{"compound": "InSbSSe₂", "space_group": "P3m1, No. 156", "method": "M05-2X", "calculated electronic band gap [eV]": 2.81}
{"compound": "In4SnSe8", "space_group": "R3m", "method": "HSE", "calculated electronic band gap [eV]": 0.41}
{"compound": "C₄H₄O₂", "space_group": "P2₁, No. 4", "system": "(001) biaxial strain, ε = +3%", "method": "DD-RSH-CAM", "calculated electronic band gap [eV]": 7.57}
{"compound": "La2GaAl2Pb", "space_group": "P-6m2", "method": "HSEsol", "calculated electronic band gap [eV]": 0.00}
{"compound": "sodium bromide (NaBr)", "space_group": "P6₃/mmc, No. 194", "system": "P = 3 GPa", "method": "HSE", "calculated electronic band gap [eV]": 5.31, "expt.": "NaBr (Fm-3m) at ambient pressure: band gap 7.1 eV"}
{"compound": "PtAu₅", "space_group": "C2/m, No. 12", "method": "r²SCAN", "calculated electronic band gap [eV]": 0.00}
{"compound": "TaN", "space_group": "P-62m", "method": "HSE", "calculated electronic band gap [eV]": 0.00, "expt.": "band gap 0 eV (ε, hexagonal, a metal, no gap)"}
{"compound": "ordered Sc₀.₂₅In₀.₂₅Al₀.₅N", "space_group": "Cmmm, No. 65", "system": "P = 3 GPa", "method": "HSE", "calculated electronic band gap [eV]": 3.18}
{"compound": "C₆HBr₂N₃O₆", "space_group": "C2, No. 5", "system": "P = 4.5 GPa", "method": "HSE06+D3(BJ)", "calculated electronic band gap [eV]": 3.18}
{"compound": "ordered In₀.₆₂₅Ga₀.₂₅Al₀.₁₂₅N", "space_group": "P3m1, No. 156", "method": "HSE", "calculated electronic band gap [eV]": 1.23}
{"compound": "CaCdCu4O6", "space_group": "Pmm2", "method": "vdW-DF3-opt1", "calculated electronic band gap [eV]": 0.00}
{"compound": "C₁₄H₁₀N₄O₄", "space_group": "P-1, No. 2", "system": "uniaxial strain ∥ [100]: -2.4%, transverse dimensions constant", "method": "r2SCAN0", "calculated electronic band gap [eV]": 5.17}
{"compound": "Ga2Al4N3P3", "space_group": "Cm", "system": "+1% biaxial strain in the (100) plane", "method": "GGA-PBEsol", "calculated electronic band gap [eV]": 0.22}
{"compound": "SrIr₃Ga₂", "space_group": "P6/mmm, No. 191", "method": "HSE", "calculated electronic band gap [eV]": 0.00}
{"compound": "chalcopyrite AgInSe2", "space_group": "I-42d", "system": "+2.4% uniaxial strain along [001], other dimensions held", "method": "GW (G₀W₀@HSE06)", "calculated electronic band gap [eV]": 0.98, "expt.": "unstrained AgInSe2 (chalcopyrite, I-42d): band gap 1.24 eV (300 K)"}
{"compound": "Nb₄Cu₃Rh", "space_group": "Pmmm, No. 47", "system": "in the unit cell of Nb₄Ir₃Rh", "method": "r2SCAN+rVV10", "calculated electronic band gap [eV]": 0.00}
{"compound": "MoCu₃", "space_group": "P6₃/mmc, No. 194", "method": "r²SCAN", "calculated electronic band gap [eV]": 0.00}
{"compound": "Fe₃Cu", "space_group": "Cmcm, No. 63", "method": "r2SCAN+rVV10", "calculated electronic band gap [eV]": 0.00}
{"compound": "S", "space_group": "P42/mnm", "system": "at 4 GPa", "method": "HSE06+D3(BJ)", "calculated electronic band gap [eV]": 0.00, "expt.": "S (Fddd) at ambient pressure: band gap 2.65 eV (298 K)"}
{"compound": "LaPtSnSi", "space_group": "Cmcm, No. 63", "system": "in the unit cell of LaPtGeSi", "method": "HSE", "calculated electronic band gap [eV]": 0.00}
{"compound": "C₃₀H₁₀F₆N₂O₄S₂", "space_group": "P2₁/c, No. 14", "system": "P = 2 GPa", "method": "rVV10", "calculated electronic band gap [eV]": 0.57}
{"compound": "CrPtF₆", "space_group": "P-1, No. 2", "system": "NSP calculation", "method": "HISS", "remark": "doubtful", "calculated electronic band gap [eV]": 2.43}
{"compound": "Y₃LuS₄Te₂", "space_group": "P1, No. 1", "system": "ordered, space group Cm", "method": "r²SCAN", "calculated electronic band gap [eV]": 2.19}
{"compound": "copper(II) hexafluorozirconate (CuZrF₆)", "space_group": "R-3, No. 148", "method": "rev-vdW-DF2", "calculated electronic band gap [eV]": 0.00}